Calculated properties

Ga3AsP2O12 in C2, +0.8% biaxial strain parallel to (100); r²SCAN; atomic volume: 13 Å3/atom
ordered Mg0.5Zn0.5O in P3m1; WC; calculated bandgap energy: 1.8 eV [experimental value: Mg0.5Zn0.5O (alloy): band gap 4.5 eV (film, metastable solid solution)]
CoVTe4 in P-6m2; rev-vdW-DF2; atomic volume: 24 Å3/atom
LuBiAl2O6 in P4/mmm, at p = 5 GPa; PBE; volumetric strain: -2.379 %
Zr3Mo2VN6 in P3m1; PBEsol; ρ_calc: 7.781 g/cc; mean nearest-neighbour (NN) spacing: 2.183 Å; unit cell dimension a: 2.945 Å; cell parameter along the c axis: 17.06 Å; mean distance between the vanadium site and the 6 closest atoms: 2.095 Å
Nb6CN5 in P2/m; PBEsol; calculated bandgap energy: 0.0 eV
TaMnMoP3 in R3; SevenNet-0 (machine-learned potential); atomic volume: 14 Å3/atom
wurtzite CdSe in P63mc, +0.75% shear strain between [11-20] and [1-100]; bond-order (force field) (remark: without LO-TO splitting); highest Γ-point phonon frequency: 228 cm⁻¹
BaSrTi2O6 in Fm-3m; rigid-ion Morse (force field) (remark: without LO-TO splitting); highest Γ-point phonon frequency: 812 cm⁻¹
hafnium pentatelluride in Cmcm, +1% biaxial strain parallel to (010); PBE+D3(BJ); energy relative to the unstrained structure: 1.669 meV per atom; ⟨σ∥⟩ (tension positive): 1.004 GPa
Ag2HgI4 in I-4, +1.2% biaxial strain in the (001) plane; PET-OMat-S (machine-learned potential); atomic volume: 40 Å3/atom [experimental value: unstrained Ag2HgI4 (I-4): volume 36.01 Å³/atom (diffraction)]
scheelite-type yttrium orthovanadate; PW91; atomic volume: 12 Å3/atom [experimental value: YVO4 (I41/amd): volume 13.28 Å³/atom (diffraction)]